Simulation summary

1. Ga3Al2As4P (space group R3m): r2SCAN+D4 volume 22.1 Å³ per atom
2. carbon dioxide (space group P6₂22), 9 GPa: PET-OMAD-S+D3(BJ) (machine-learned potential) volume 7.8 Å³ per atom [expt.: CO2 (Pa-3) at ambient pressure: volume = 14.82 Å³/atom (150 K, diffraction)]
3. HfTi₆N₇ (space group I4/mmm), (001) in-plane biaxial strain of -2%: GFN1-xTB (tight binding) volume 9.1 Å³ per atom
4. Pd₂LiBi (space group P4/mmm), P4/mmm-type order, 33% pairs of dissimilar atoms: SevenNet-0 (machine-learned potential) volume 18.0 Å³ per atom
5. PtAg₃ (space group Pm3̄m): DFT-PBEsol volume 16.1 Å³ per atom
6. HgZnSTe (space group P3m1), (0001) in-plane biaxial strain of +0.75%: DFT-PBEsol volume 26.9 Å³ per atom
7. Ba2Sr2Sn3Si5 (space group Cm), -1% biaxial strain in the (001) plane: DFT-PBE volume 28.6 Å³ per atom
8. Mo3ReS8 (space group P-6m2): PBE+D3(BJ) volume 17.1 Å³ per atom
9. GeSiCSn (space group Pmm2): DFT-PBE volume 18.6 Å³ per atom
10. In2Cu (space group Fm-3m), +1.6% uniaxial strain along [001]: DFT-PBEsol volume 20.6 Å³ per atom
11. tetragonal silver monoiodide, (001) in-plane biaxial strain of +3%: GFN1-xTB (tight binding) (remark: doubtful: it relaxed to a cell whose proportions differ from the given one's by over 8%) volume 31.9 Å³ per atom [expt.: unstrained AgI (P6mm): volume = 34.45 Å³/atom (diffraction)]
12. Y₃FeAu₄Cd (space group R3̄): DFT-PBE volume 21.7 Å³ per atom
13. RuPtGeSi (space group Pmn2₁): DFT-PBEsol volume 14.6 Å³ per atom
14. GaPb₃ (space group P6₃/mmc), (0001) in-plane biaxial strain of +3%: DFT-PBE volume 30.3 Å³ per atom
15. hafnium zirconate (space group P4̄m2), (001) in-plane biaxial strain of +0.8%: PET-MAD-S 1.6 (machine-learned potential) volume 11.4 Å³ per atom
16. awaruite (FeNi₃): DFT-PBE volume 11.1 Å³ per atom [expt.: volume = 11.14 Å³/atom (diffraction)]
17. RbV₂O₅ (space group Pmmn): DFT-PBEsol volume 15.4 Å³ per atom
18. Si₂GeSn (space group P4̄m2), uniaxial [001] strain of -1%: MACE-MPA-0 (machine-learned potential) volume 24.5 Å³ per atom
19. WMoS₃Te (space group P3m1), (0001) in-plane biaxial strain of +3%: PBE+D3(BJ) volume 19.8 Å³ per atom
20. Pb₅SSe₄ (space group I4/mmm): MACE-MPA-0 (machine-learned potential) volume 29.7 Å³ per atom
21. PbZnS₂ (space group P3m1): PET-OMat-S (machine-learned potential) volume 27.1 Å³ per atom
22. dicobalt phosphide (space group Pnma), (100) in-plane biaxial strain of +2.4%: PET-OMat-S (machine-learned potential) volume 10.9 Å³ per atom [expt.: unstrained Co2P (Pnma): volume = 10.92 Å³/atom (diffraction)]
23. Nb₂W₂Se₇Te (space group Cm): PBE+D3(BJ) volume 21.0 Å³ per atom
24. Ba3HfTi2O9 (space group Amm2): MACE-MPA-0 (machine-learned potential) volume 14.1 Å³ per atom